First-principles data

r²SCAN+SOC gives CoFeSi (space group P-62m) a net spin moment of 1.0 μB per atom.

r²SCAN+D3(BJ)-ATM gives the NbVO4(0 0 1) surface (space group I4_1/a) (thickness t = 7.6 Å) a net spin moment of 0.3 μB per atom.

PBEsol predicts that the (110) surface of NbRhSb (space group F-43m) (6.5 Å film) has a net spin moment of 0.0 μB per atom.

PBEsol gives CuCo (space group P4/nmm) a net spin moment of 0.8 μB per atom.

r2SCAN gives the (110) surface of Ir3CoSi2 (space group Pmc21) (6.9 Å film) a net spin moment of 0.3 μB per atom.

rMGGAC predicts that L10 NiCo has a net spin moment of 1.3 μB per atom. When NiCo (alloy, Fm-3m) is measured, the saturation moment per atom is 1.235 μB (magnetic induction).

HSE06 predicts that a (0001) film of Fe (~8 Å thick) has a net spin moment of 2.9 μB per atom.

LAK predicts that Ni5Fe3 (space group Cmmm) has a net spin moment of 1.5 μB per atom.

r2SCAN predicts that Ga4AuPtRh8Fe2 (space group I4/mmm) (remark: doubtful: it relaxed to a cell whose proportions differ from the given one's by over 8%) has a net spin moment of 0.7 μB per atom.

WC gives the Fe4Mn(0001) surface (space group R-3m) (thickness t = 12.1 Å) a net spin moment of 2.0 μB per atom.

PBEsol+SOC gives the tetragonal rutile VO2(1 1 0) surface (thickness t = 6.4 Å) a net spin moment of 0.3 μB per atom.

PBEsol+SOC predicts that Au3V (space group P6_3/mmc) (remark: not the ground state) has a net spin moment of 0.7 μB per atom.

PBEsol predicts that the Ni2PtFe4Mn(0 1 0) surface (space group Cm) (thickness t = 5.4 Å) has a net spin moment of 2.1 μB per atom.

r²SCAN+rVV10 gives Fe13Co2Ir (space group P4/mmm) a net spin moment of 2.4 μB per atom.

r2SCAN gives the Ni5Mn(1 0 0) surface (space group Cmmm) (thickness t = 7.0 Å) a net spin moment of 1.3 μB per atom.

PBEsol predicts that a (001) film of HfTi2VO8 (about 10 Å thick (on the ordered crystal's own axes), with Se for the outermost O) has a net spin moment of 0.1 μB per atom.

r2SCAN gives MnCu2GeS4 (space group Fmm2) a net spin moment of 0.6 μB per atom.

N12-SX predicts that the TaNiO4(1 1 0) surface (space group I4_1md) (thickness t = 7.0 Å) has a net spin moment of 0.2 μB per atom.

HISS gives GaCoRuTa (space group F-43m) a net spin moment of 0.2 μB per atom.

PBEsol predicts that the NiPd2Co(11-20) surface (space group R3m) (thickness t = 6.6 Å) has a net spin moment of 0.8 μB per atom.

r2SCAN predicts that the (001) surface of IrCo6Ni5 (space group Immm) (10.4 Å film) has a net spin moment of 1.4 μB per atom.

EV93 predicts that MnSn4Te5 (space group I4) (remark: not the ground state) has a net spin moment of 0.5 μB per atom.

PBEsol predicts that the Ru2ScKO6(1 0 0) surface (space group Imm2) (thickness t = 11.3 Å) has a net spin moment of 0.1 μB per atom.

LDA predicts that the AlCrF6(11-20) surface (space group R-3) (thickness t = 5.0 Å) has a net spin moment of 0.4 μB per atom.